How well do first-principles methods describe pyrochlore Y2Ru2O7?

Curie-Weiss temperature: measured: -1100 K (pyrochlore) | calculated: DFT (r2SCAN) -450 K
Lattice constant a: measured: 10.143 Å (pyrochlore, neutron powder diffraction); 10.143 Å (X-ray powder diffraction) | calculated: DFT (r2SCAN) 10.16 Å; DFT (PBEsol) 10.07 Å; DFT (LDA) 9.982 Å